compound  space group  case  method  volume [A^3/atom]  measured
monoclinic Al₈PAs₃Sb₄  C2  +0.75% uniaxial strain parallel to [010]  DFT-PBEsol  25.6  -
tetragonal Sc₃B₂N₅  I4̄m2  -  DFT-PBEsol  10.4  -
Rb2SnBrI3  I4mm  -  DFT-HSE06  49.8  -
orthorhombic Y₂CuGe₆  Amm2  -2% uniaxial strain parallel to [010]  DFT-PBEsol  18.7  -
rhombohedral CaY₃Al₈  R3m  -2% equibiaxial strain in (0001)  DFT-r2SCAN  19.8  -
monoclinic ZrTa₃Si₃Ge  Pm  -  DFT-r2SCAN  16.0  -
cubic Sc₃In  -  -  HSEsol  22.7  Sc3In (P63/mmc): volume 23.13 Å³/atom (diffraction)
cubic La₃Hg₃Sb₄  I4̄3d  -  DFT-PBEsol  27.8  -